DFT results

Compound & Space group & Case & measured & Method & Remark & Result \\
\hline
GaPt₂CaSi & Cmme & Fe_Pt (5-fold site), 1 in 12 & - & r2SCAN & - & density of states within about 0.4 eV of the Fermi level 0.516 states/eV per atom; spin polarisation near the Fermi level -4.24 %; net spin moment of the cell 2.879 μB; largest spin moment on one atom 2.587 μB \\
YLa₆S₈ & I4/mmm & - & - & BEEF-vdW & - & density of states within about 0.4 eV of the Fermi level 0.552 states/eV per atom \\
theta-CuAl₂ & I4/mcm & vanadium on the Cu site, 12.5% V & - & LDA & - & density of states within about 0.4 eV of the Fermi level 0.412 states/eV per atom \\
FeTaGe & P6₃mc & Mo_Ta, 1 in 12 & - & SOGGA & - & density of states within about 0.4 eV of the Fermi level 0.759 states/eV per atom; spin polarisation near the Fermi level -37.00 %; net spin moment of the cell 10.23 μB; largest spin moment on one atom 0.916 μB \\
Zn₈Sc₃Y & P3m1 & - & - & r²SCAN+rVV10 & - & density of states within about 0.4 eV of the Fermi level 0.715 states/eV per atom \\
MoBr2Cl2 & C2/m & - & - & optB86b-vdW & - & density of states within about 0.4 eV of the Fermi level 0.503 states/eV per atom; spin polarisation near the Fermi level 29.47 %; largest spin moment on one atom 0.605 μB \\
InSb & Cmcm & - & - & LAK & - & density of states within about 0.4 eV of the Fermi level 0.364 states/eV per atom \\
IrPtSi4 & Fddd & Ga substituting for Si, 1 in 16 & - & HSE06 & - & density of states within about 0.4 eV of the Fermi level 0.204 states/eV per atom \\
fcc cobalt metal & - & - & Co (cubic close-packed (fcc), nanocrystalline, Fm-3m): ordered moment 1.8 μB (film, 21.6 nm, for Co, 300 K, SQUID magnetometry) & MS-B86bl & - & density of states within about 0.4 eV of the Fermi level 0.715 states/eV per atom; spin polarisation near the Fermi level -56.27 %; largest spin moment on one atom 1.765 μB \\
RuLiO₃ & R3̄c & Ca_Li, 1 in 8 & - & r2SCAN & doubtful: a missing or small moment may come from starting with too little spin, or none & density of states within about 0.4 eV of the Fermi level 0.616 states/eV per atom \\
Ni₂MoSi₃ & R3m & Re_Mo, 1 in 4 & - & PBEsol & - & density of states within about 0.4 eV of the Fermi level 0.497 states/eV per atom \\
CoTa₂Ti₂ & I4/mmm & - & - & r2SCAN & doubtful: the average over energy may be far from the value at the Fermi level itself, and can even change the other way & density of states within about 0.4 eV of the Fermi level 1.023 states/eV per atom \\
Zr3Co2Cu3 & P31m & neutral C interstitial, 24-atom cell & - & rev-vdW-DF2 & - & density of states within about 0.4 eV of the Fermi level 0.733 states/eV per atom \\
SnCuAu₂Te₄ & I4̄2m & - & - & PBEsol & - & density of states within about 0.4 eV of the Fermi level 0.408 states/eV per atom \\
AuSb(100) surface & Pnma & 12.3 Å film & - & optB86b-vdW & - & density of states within about 0.4 eV of the Fermi level 0.463 states/eV per atom \\
AlMoNbC & P6₃mc & neutral V_Al, 32-atom cell & - & r²SCAN+SOC & - & density of states within about 0.4 eV of the Fermi level 0.429 states/eV per atom \\
AlMoNb₂C₂ & P3m1 & neutral V_Al (next to 6 Al, 3 Mo and 3 Nb), 48-atom cell & - & r²SCAN+SOC & - & density of states within about 0.4 eV of the Fermi level 0.403 states/eV per atom \\
In₂AgNiPd & P3m1 & - & - & BEEF-vdW & - & density of states within about 0.4 eV of the Fermi level 0.483 states/eV per atom \\
Co₈BC₃ & C2/m & - & - & r2SCAN & - & density of states within about 0.4 eV of the Fermi level 0.755 states/eV per atom; spin polarisation near the Fermi level -53.78 %; largest spin moment on one atom 0.859 μB; Poisson's ratio (Hill average) 0.338; longitudinal speed of sound in a polycrystal 6.489 km/s; transverse speed of sound in a polycrystal 3.208 km/s \\
MnScLi₂S₄ & P2/m & Cd_Sc, 1 in 4 & - & vdW-DF-cx & - & density of states within about 0.4 eV of the Fermi level 0.219 states/eV per atom; spin polarisation near the Fermi level 82.67 %; net spin moment of the cell 14.98 μB; largest spin moment on one atom 3.514 μB \\
BiSc₄AsSe₂ & P2/m & S_Se (site 2 of 2), 1 in 8 & - & HSE06 & - & density of states within about 0.4 eV of the Fermi level 0.328 states/eV per atom \\
Al₃Ir & P6₃/mmc & Ga_Ir, 5.56% Ga & - & r2SCAN & - & density of states within about 0.4 eV of the Fermi level 0.191 states/eV per atom \\
TaZr₃Si₂ & Fmm2 & - & - & LDA & - & density of states within about 0.4 eV of the Fermi level 0.486 states/eV per atom \\
In₂RuMg & Cmcm & Ag_Ru, 1 in 6 & - & LDA & - & density of states within about 0.4 eV of the Fermi level 0.482 states/eV per atom \\